Compound; Space group; System; Method; Remark; Result; observed
ordered Sn0.5Ge0.5S0.25Se0.75; Pm, #6; ε_biax = +1% in the (001) plane; r2SCAN+rVV10; doubtful: two programs disagree under rVV10; "lattice constant c 11.10 Å; strain normal to the (001) plane -0.582 %"; -
SiAsS; P-1; +1.2% uniaxial strain along [100]; HSE06+D3; doubtful: two programs disagree under rVV10; lattice constant c 6.373 Å; -
Sn4STe3; R-3m; -1% uniaxial strain along [11-20]; r2SCAN; -; "lattice constant c 43.11 Å; density 6.145 g/cm³; mean distance to the nearest neighbour 3.081 Å; shortest distance from S to its first shell of neighbours 2.946 Å; longest distance from S to its first shell of neighbours 2.972 Å; mean transverse strain 0.332 %"; -
zinc hexafluorostannate (ZnSnF6); R-3, #148; -; r2SCAN; -; "lattice constant c 13.94 Å; density 4.659 g/cm³; mean distance to the nearest neighbour 1.980 Å; shortest distance from Zn to its first shell of neighbours 2.019 Å; longest distance from Zn to its first shell of neighbours 2.019 Å"; a = 5.216, c = 13.801 Å (powder)
wurtzite cadmium selenide; -; ε_biax = +2% in the (10-10) plane; HSE06; -; "lattice constant c 7.230 Å; density 5.376 g/cm³; mean distance to the nearest neighbour 2.666 Å; shortest distance from Cd to its first shell of neighbours 2.666 Å; longest distance from Cd to its first shell of neighbours 2.691 Å; strain normal to the (10-10) plane -2.058 %"; "unstrained CdSe (cadmoselite, P63mc): density = 5.6738 g/cm³ (X-ray density); unstrained CdSe (wurtzite, P63mc): a = 4.3, c = 7.002 Å"
ilmenite zinc metastannate; -; -; r2SCAN; doubtful: two programs disagree under PBEsol; lattice constant c 14.06 Å; a = 5.284, c = 14.091 Å (powder, X-ray diffraction)
ordered CuIn0.5Ga0.5Se2; I-4, #82; uniaxially strained by +1% along [110]; r2SCAN; -; "lattice constant c 11.33 Å; density 5.600 g/cm³; mean distance to the nearest neighbour 2.443 Å; shortest distance from Ga to its first shell of neighbours 2.441 Å; longest distance from Ga to its first shell of neighbours 2.445 Å; mean transverse strain -0.307 %"; -
tetragonal silver thiogallate; -; -; HSE06; doubtful: two programs disagree under PBEsol; lattice constant c 10.46 Å; a = 5.75, c = 10.29 Å (chalcopyrite, 298 K)
ordered Hg0.5Zn0.5C2N2S2; I-4, #82; -; r2SCAN; doubtful: two programs disagree under PBEsol; lattice constant c 4.597 Å; a = 11.032, c = 4.429 Å (X-ray diffraction)
lead tetrafluoride (PbF4); I4/mmm, #139; ε_biax = +1% in the (001) plane; rev-vdW-DF2; doubtful; lattice constant c 7.990 Å; unstrained PbF4 (SnF4 type, I4/mmm): a = 4.247, c = 8.03 Å
HoCo3B2; P6/mmm, #191; uniaxially strained by +3% along [11-20]; PBEsol; -; "lattice constant c 2.915 Å; density 9.530 g/cm³; mean distance to the nearest neighbour 2.182 Å; shortest distance from B to its first shell of neighbours 2.042 Å; longest distance from B to its first shell of neighbours 2.059 Å; mean transverse strain -0.823 %"; unstrained HoCo3B2 (P6/mmm): c = 3.029 Å (298 K)
SrZrPd2; P4/mmm, #123; ε_biax = -1% in the (001) plane; r2SCAN; doubtful: the k-mesh, or the interpolation on it, may be too coarse; "lattice constant c 7.484 Å; density 7.444 g/cm³; strain normal to the (001) plane 0.859 %"; -
BaAg2Sn2; I4/mmm, #139; ε_biax = -1.5% in the (100) plane; PBEsol; -; "lattice constant c 11.20 Å; density 7.691 g/cm³; mean distance to the nearest neighbour 2.924 Å; shortest distance from Sn to its first shell of neighbours 2.745 Å; longest distance from Sn to its first shell of neighbours 2.828 Å; strain normal to the (100) plane 1.051 %"; unstrained BaAg2Sn2 (ThCr2Si2 type, I4/mmm): a = 4.81, c = 11.35 Å (X-ray diffraction), density = 7.47 g/cm³ (X-ray density, X-ray diffraction)
La6MoO12; R-3, #148; ε_biax = +0.75% in the (10-10) plane; r2SCAN; -; "lattice constant c 10.01 Å; density 6.077 g/cm³; mean distance to the nearest neighbour 2.192 Å; shortest distance from La to its first shell of neighbours 2.324 Å; longest distance from La to its first shell of neighbours 2.804 Å; strain normal to the (10-10) plane -0.698 %"; -
CaBiAlO4; C2/m, #12; -; r2SCAN; doubtful: two programs disagree under PBEsol; lattice constant c 8.010 Å; -
CoAg3Zn4; P4/mmm, #123; -; r2SCAN; doubtful; lattice constant c 13.98 Å; -
Ge3Si2C; P3m1; +1% biaxial strain in the (10-10) plane; r2SCAN; -; "lattice constant c 9.204 Å; density 4.293 g/cm³; mean distance to the nearest neighbour 2.166 Å; shortest distance from Si to its first shell of neighbours 1.898 Å; longest distance from Si to its first shell of neighbours 2.424 Å; strain normal to the (10-10) plane -0.553 %"; -
La3Zn2Ga; P4/mmm; -1.5% biaxial strain in the (100) plane; r2SCAN; -; "lattice constant c 11.26 Å; density 6.500 g/cm³; mean distance to the nearest neighbour 3.232 Å; shortest distance from La to its first shell of neighbours 3.221 Å; longest distance from La to its first shell of neighbours 3.270 Å; strain normal to the (100) plane 1.750 %"; -
HfFeGa5; P4/mmm; -2.4% uniaxial strain along [100]; r2SCAN; -; "lattice constant c 6.688 Å; density 8.921 g/cm³; mean distance to the nearest neighbour 2.520 Å; shortest distance from Ga to its first shell of neighbours 2.374 Å; longest distance from Ga to its first shell of neighbours 2.898 Å; mean transverse strain 0.552 %"; -
Ba2LaTaO6; R-3, #148; ε_biax = -1.2% in the (10-10) plane; HSE06; -; "lattice constant c 14.62 Å; density 7.205 g/cm³; mean distance to the nearest neighbour 2.174 Å; shortest distance from Ba to its first shell of neighbours 2.704 Å; longest distance from Ba to its first shell of neighbours 2.759 Å; strain normal to the (10-10) plane 1.242 %"; -
Al5C3N; P63mc, #186; ε_biax = +3% in the (10-10) plane; r2SCAN; -; "lattice constant c 22.33 Å; density 2.891 g/cm³; mean distance to the nearest neighbour 1.946 Å; shortest distance from Al to its first shell of neighbours 1.875 Å; longest distance from Al to its first shell of neighbours 2.219 Å; strain normal to the (10-10) plane -1.428 %"; "unstrained Al5C3N (P63mc): density = 3.039 g/cm³ (X-ray density, X-ray diffraction); unstrained Al5C3N (hexagonal, P63mc): a = 3.287, c = 21.59 Å"
Pd7In; I4/mmm, #139; uniaxially strained by +1% along [100]; r2SCAN; -; "lattice constant c 15.84 Å; density 11.56 g/cm³; mean distance to the nearest neighbour 2.776 Å; shortest distance from Pd to its first shell of neighbours 2.767 Å; longest distance from Pd to its first shell of neighbours 2.821 Å; mean transverse strain -0.438 %"; -
LiMgLaPd2; I-4m2, #119; uniaxially strained by +1.6% along [100]; r2SCAN; -; "lattice constant c 12.60 Å; density 6.189 g/cm³; mean distance to the nearest neighbour 2.784 Å; shortest distance from La to its first shell of neighbours 3.160 Å; longest distance from La to its first shell of neighbours 3.164 Å; mean transverse strain -0.515 %"; -
platinum ditelluride (PtTe2); P-3m1, #164; -; r2SCAN; doubtful; lattice constant c 5.517 Å; a = 4.01, c = 5.201 Å (CdI2 type)
2H-YCuO2; -; ε_biax = +0.8% in the (10-10) plane; r2SCAN; -; "lattice constant c 11.46 Å; density 4.945 g/cm³; mean distance to the nearest neighbour 1.940 Å; shortest distance from Y to its first shell of neighbours 2.282 Å; longest distance from Y to its first shell of neighbours 2.293 Å; strain normal to the (10-10) plane -0.669 %"; unstrained YCuO2 (P63/mmc): a = 3.522, c = 11.42 Å (powder)
CaCu2P2; P-3m1, #164; -; r2SCAN; doubtful: two programs disagree under PBEsol; lattice constant c 6.744 Å; -
Te2Se; P63mc; +1% uniaxial strain along [1-100]; HSE06+D3; -; "lattice constant c 12.62 Å; density 6.173 g/cm³; mean distance to the nearest neighbour 2.869 Å; shortest distance from Te to its first shell of neighbours 2.816 Å; longest distance from Te to its first shell of neighbours 2.983 Å; mean transverse strain -0.289 %"; -
ZrP2O6F2; P-3m1, #164; ε_biax = +3% in the (0001) plane; r2SCAN+D3(BJ); doubtful; lattice constant c 5.414 Å; -
PtHgS2; P3m1, #156; -; PBEsol; doubtful; lattice constant c 8.419 Å; -
Ta2GaC MAX phase; -; uniaxially strained by +1.2% along [1-100]; r2SCAN; -; "lattice constant c 13.48 Å; density 12.94 g/cm³; mean distance to the nearest neighbour 2.333 Å; shortest distance from Ta to its first shell of neighbours 2.177 Å; longest distance from Ta to its first shell of neighbours 2.188 Å; mean transverse strain -0.337 %"; unstrained Ta2GaC (P63/mmc): c = 13.57 Å (X-ray diffraction), density = 13.05 g/cm³ (theoretical density from lattice parameters)
2H-gallium(III) phosphide; -; ε_biax = +3.6% in the (10-10) plane; r2SCAN; -; "lattice constant c 6.564 Å; density 3.917 g/cm³; mean distance to the nearest neighbour 2.368 Å; shortest distance from P to its first shell of neighbours 2.368 Å; longest distance from P to its first shell of neighbours 2.438 Å; strain normal to the (10-10) plane -1.675 %"; "GaP (P63mc): a = 3.839, c = 6.34 Å (nanostructure, powder X-ray diffraction); unstrained GaP (zincblende, F-43m): density = 4.13 g/cm³ (300 K)"
NbCr2C2; R-3m; +1.5% uniaxial strain along [1-100]; r2SCAN; doubtful; lattice constant c 20.48 Å; -